Calculations on Cs2Hg3Te4 (Pbcn) with r²SCAN+rVV10 yield a magnetic moment of 0.00 μB per atom.
Calculations on Si2P2Se (Cmc21) with r²SCAN yield a formation energy of -0.24 eV per atom.
Calculations on Pr2SiO4(CN2) (P-1) with r²SCAN yield a volume of 13.6 Å³ per atom.
Calculations on MnCr2O4 (Fd-3m) with G₀W₀@r²SCAN yield a least direct gap within one spin by G0W0 from r2SCAN of 3.64 eV, a splitting of the conduction edge between the spins by G0W0 from r2SCAN of 0.00 eV, a band gap by G0W0 from r2SCAN of 3.64 eV and a splitting of the valence edge between the spins by G0W0 from r2SCAN of 0.17 eV. Experiment gives it a band gap of 2.5 eV (single crystal, 10 K, optical conductivity onset from reflectivity).
Calculations on Cr3Se4 (C2/m) with GGA-PBE yield a volume of 19.0 Å³ per atom.
With r²SCAN+rVV10, we obtain for NbSiSb (P4/nmm) a formation energy of -0.49 eV per atom.
With r²SCAN+rVV10, we obtain for NaBaP (P63/mmc) a formation energy of -0.94 eV per atom.
Calculations on TbAcFe2O6 (Pmc21) with r²SCAN+U yield a volume of 12.1 Å³ per atom.
With r²SCAN+rVV10, we obtain for TlAuS2 (P2/c) a formation energy of -0.18 eV per atom.
Calculations on Rb3FeO4 (Fmm2) with r²SCAN+U yield a volume of 19.6 Å³ per atom.
Calculations on K2CoTe2 (Ibam) with r²SCAN+rVV10 yield a volume of 34.0 Å³ per atom.
With r²SCAN, we obtain for LiMnCrO4 (Imma) a largest atomic moment of 2.54 μB, a magnetisation of 0.00 T and a lead of parallel spins over the best other order of -22.8 meV per magnetic atom.
With r²SCAN, we obtain for Cu2MnFeS4 (I-42m) a formation energy of -0.60 eV per atom.
With r²SCAN+U, we obtain for Cs3CoFeO5 (Cmcm) a largest atomic moment of 3.58 μB, a magnetisation of 0.00 T and a lead of parallel spins over the best other order of -369 meV per magnetic atom.
Calculations on CaBe2N2 (P-3m1) with HSE yield a calculated least direct gap of 4.23 eV.
Calculations on CaAgBi (P63mc) with r²SCAN yield a magnetic moment of 0.00 μB per atom.
With r²SCAN+D4, we obtain for ordered Ge2I0.5Cl0.5 (P3m1) a volume of 27.8 Å³ per atom.
Calculations on SOF2 (Pnma) with r²SCAN+D4 yield a formation energy of -1.63 eV per atom.
Calculations on Cs3MnBr5 (P63/mcm) with r²SCAN+rVV10 yield a volume of 35.7 Å³ per atom. As measured, Cs3MnBr5 (I4/mcm) has a volume of 39.83 Å³/atom (diffraction).
Calculations on half-Heusler NbIrSn with r²SCAN yield a density of 11.24 g/cm³, an energy above competing phases of -242 meV/atom and a cohesive energy of 6.26 eV/atom.
Calculations on Hf6Ru3Au4Sn7 (R3) with r²SCAN yield a formation energy of -0.44 eV per atom.
Calculations on Sr2Fe3O4Cl2 (I4/mmm) (transition: Curie) with r²SCAN+U fit to orders yield a Curie-Weiss temperature by the fit to orders of -325 K.
Calculations on NiPdO(PO4) (C2/c) with r²SCAN+U yield a magnetic moment of 0.00 μB per atom.
Calculations on Na2MnCl6 (R-3) with r²SCAN yield a calculated band gap of 1.77 eV.